DFT (PBE) run on CuPt-ordered GaP0.5As0.5, +1.5% uniaxial deformation along [11-20] finished: lattice constant c = 19.45 Å, density ρ = 4.541 g cm⁻³, average distance from each atom to its closest neighbor = 2.412 Å, shortest P–neighbor distance in the first coordination shell = 2.387 Å, longest P–X distance (X = first-shell neighbor) = 2.433 Å
DFT (r2SCAN) run on AgScPBr (space group R3m, rhombohedral), cell parameters taken from KScPBr finished: calculated bandgap energy = 1.7 eV
DFT (r2SCAN) run on MgCdSe2 (space group R3m), -0.5% biaxial strain in the (10-10) plane finished: lowest zone-centre optic mode frequency (negative when imaginary) = 44.17 cm⁻¹, average ε∞ = 5.213, zero-frequency electronic refractive index (directional average) = 2.283
Stillinger-Weber (force field) run on CdHgS2 (space group P3m1) finished: elastic modulus C44 = 29.37 GPa
PET-OMat-S (machine-learned potential) run on Cd5SSe2Te2 (space group R3m), -3% biaxial strain in the (0001) plane finished: strain-induced change in total energy = 13.17 meV/atom, mean in-plane stress σ∥ (positive = tensile) = -2.299 GPa
optB88-vdW run on InGa2SbAs2 (space group P3m1) finished: elastic modulus C44 = 24.98 GPa, Hill-averaged Poisson ratio = 0.267, estimated Vickers hardness (empirical correlation) = 4.225 GPa, longitudinal sound velocity vl (polycrystalline) = 4.089 km s⁻¹, isotropic aggregate VS = 2.306 km s⁻¹, Debye temperature from elastic constants = 252.5 K
WC run on KSbN2O8 (space group R-3, rhombohedral) finished: electron effective mass = 0.89 m0
DFT (PBEsol) run on LiIn (space group R-3m) finished: volume = 21 Å³ per atom [lab value: LiIn (Fd-3m): volume = 19.53 Å³/atom (diffraction)]
DFT (PBEsol) run on TaP (space group P63/mmc) (remark: without LO-TO splitting) finished: highest phonon wavenumber at q = 0 (without LO–TO splitting) = 431 cm⁻¹ [lab value: TaP (I41md): highest zone-centre phonon = 411 cm⁻¹ (single crystal, Raman at room temperature)]
DFT (PBE) run on Mo4Al2CO (space group P-3m1, trigonal) finished: calculated bandgap energy = 0.0 eV
DFT (r2SCAN) run on diopside (CaMgSi2O6) (space group C2/c, monoclinic) (remark: without LO-TO splitting) finished: highest phonon wavenumber at q = 0 (without LO–TO splitting) = 1069 cm⁻¹ [lab value: highest zone-centre phonon = 1074 cm⁻¹ (powder, FTIR absorption peak)]
DFT (PBEsol) run on CdHgTe2 (space group P4/mmm) finished: DOS near EF (about ±0.2 eV) = 0.484 states/eV per atom, average Fermi velocity = 6.833 10⁵ m/s, GH = 22.41 GPa, Hill-averaged Young's modulus = 59.55 GPa, elastic modulus C11 = 87.68 GPa, elastic modulus C12 = 51.90 GPa